We ran DFT-HSE06 on CuGdO3 (R-3c) and found that its highest spin magnetic moment among all atomic sites is 6.936 μ_B.
We ran vdW-DF2 on a neutral Sn interstitial in HfSn3S6Se2 (P3m1) (36-atom cell) and found that its highest spin magnetic moment among all atomic sites is 0.000 μ_B.
We ran DFT-PBEsol on the (101) surface of FeBi2 (I4/mcm) (6.5 Å film) (remark: doubtful: the result may have an error that comes from the set-up or the analysis) and found that its highest spin magnetic moment among all atomic sites is 2.462 μ_B.
When CoH6K2O8P2 (C2/m) is calculated with r²SCAN+rVV10, the highest spin magnetic moment among all atomic sites is 2.662 μ_B.
We ran mTASK on gadolinium vanadate (I41/amd) and found that its highest spin magnetic moment among all atomic sites is 6.775 μ_B.
When F5K2MoO (I4mm) is calculated with RS-DDH, the highest spin magnetic moment among all atomic sites is 0.917 μ_B.
Measurements on La2CoPtO6 (P21/c) find an ordered moment of 2.8 μB (monoclinic double perovskite, for Co, 12 K, neutron powder diffraction). When La2CoPtO6 (P21/c) is calculated with r²SCAN+rVV10, the highest spin magnetic moment among all atomic sites is 2.550 μ_B.
When Cr4MnS8Zn (I-4m2) is calculated with DFT (LDA), the highest spin magnetic moment among all atomic sites is 4.384 μ_B.
We ran DFT-HSE06 on EuI2 (Pbca) and found that its highest spin magnetic moment among all atomic sites is 6.983 μ_B.
When the neutral F interstitial in BaFeO4Sr (Cmcm) (28-atom supercell) is calculated with DFT-r2SCAN, the highest spin magnetic moment among all atomic sites is 3.683 μ_B.
When the SnTiZr (100) surface (I4/mmm) (slab thickness = 7.9 Å) is calculated with DFT-HSE06 (remark: doubtful), the highest spin magnetic moment among all atomic sites is 1.530 μ_B.
When Fe6Nb6O23S (P1) is calculated with B3PW91 (remark: not the ground state), the highest spin magnetic moment among all atomic sites is 4.193 μ_B.